Calculated properties

Calculations on Ta3Si3CGe5 [P3m1, trigonal] with optB88-vdW yield a volume of 20.6 Å³/atom.
With DFT (LDA), we obtain for indium mononitride (InN) [P-6m2, hexagonal] (initially WC-type) a volume of 12.6 Å³/atom. As measured, InN (P63mc) has a volume of 15.39 Å³/atom (diffraction).
With MACE-MPA-0 (machine-learned potential), we obtain for PbMg3Se2Te2 [Cm] a volume of 32.7 Å³/atom.
Calculations on Y2TaNbO8 [Immm, orthorhombic] (at 20 GPa) with DFT-PBE yield a volume of 12.3 Å³/atom.
Calculations on ordered Mg0.25Zn0.75Te [Amm2, orthorhombic] (ε_biax = +1.5% in the (001) plane) with DFT (r2SCAN) yield a volume of 30.2 Å³/atom.
With DFT-PBE, we obtain for ErFeC4 [I4/mmm, tetragonal] a volume of 9.1 Å³/atom.
With MEAM (force field), we obtain for Mn2FeNi3 [Pmmm] a volume of 11.6 Å³/atom.
With rSCAN, we obtain for MgO [Fm-3m] a volume of 9.3 Å³/atom. Experiment gives MgO (Fm-3m) a volume of 9.35 Å³/atom (300 K, diffraction).
Calculations on Na9Ga4 [Cmcm, orthorhombic] (at 3 GPa) with DFT-PBEsol yield a volume of 22.5 Å³/atom.
With PET-OMat-S (machine-learned potential), we obtain for cubic double perovskite strontium nickel molybdate a volume of 12.6 Å³/atom. In the lab, Sr2NiMoO6 (I4/m) shows a volume of 12.16 Å³/atom (diffraction).
Calculations on BaCaYAsO6 [F-43m, cubic] with MACE-MPA-0 (machine-learned potential) yield a volume of 13.6 Å³/atom.
With DFT (r2SCAN), we obtain for Cd6SeSTe4 [P3, trigonal] a volume of 32.4 Å³/atom.
Calculations on LuSbAs [C2, monoclinic] (uniaxially strained by +3% along [010]) with PET-OMat-S (machine-learned potential) yield a volume of 24.5 Å³/atom.
Calculations on Hf2CB [R-3m, rhombohedral] with DFT (LDA) yield a volume of 12.7 Å³/atom.
With DFT-PBEsol, we obtain for Al5InAs6 [Cm] (remark: doubtful) a volume of 23.7 Å³/atom.
Calculations on Mg2Zn5O7 [R3m, rhombohedral] with MACE-MPA-0+D3(BJ) (machine-learned potential) yield a volume of 12.1 Å³/atom.
With MACE-MPA-0 (machine-learned potential), we obtain for Zn3P2O8 [C2/c, monoclinic] (uniaxially strained by -2.4% along [001]) a volume of 13.6 Å³/atom. As measured, unstrained Zn3P2O8 (C2/c) has a volume of 12.80 Å³/atom (diffraction).
With DFT-PBEsol, we obtain for RhCuAl6 [P-6m2, hexagonal] (at 2.5 GPa) a volume of 14.9 Å³/atom.
With DFT (LDA), we obtain for magnesium monosulfide (MgS) [P6_3mc, hexagonal] (ε_biax = -1% in the (0001) plane) a volume of 22.2 Å³/atom. Experiment gives unstrained MgS (Fm-3m) a volume of 17.61 Å³/atom (diffraction).
Calculations on Ga3PAs2 [Imm2, orthorhombic] with PET-MAD-S 1.6 (machine-learned potential) yield a volume of 21.9 Å³/atom.
With PET-OMat-S (machine-learned potential), we obtain for ordered Cd0.5Zn0.5S [P3m1, trigonal] a volume of 23.1 Å³/atom.
With DFT-PBEsol, we obtain for Sn2GeSiO8 [Cmm2, orthorhombic] (ε_biax = -1.2% in the (010) plane) a volume of 10.1 Å³/atom.
With DFT-PBE, we obtain for ordered In0.5Ga0.5Te [I4/mcm, tetragonal] a volume of 30.9 Å³/atom.
Calculations on ordered Cd0.5Hg0.5Te [P4/mmm, tetragonal] with DFT-PBEsol yield a volume of 27.1 Å³/atom.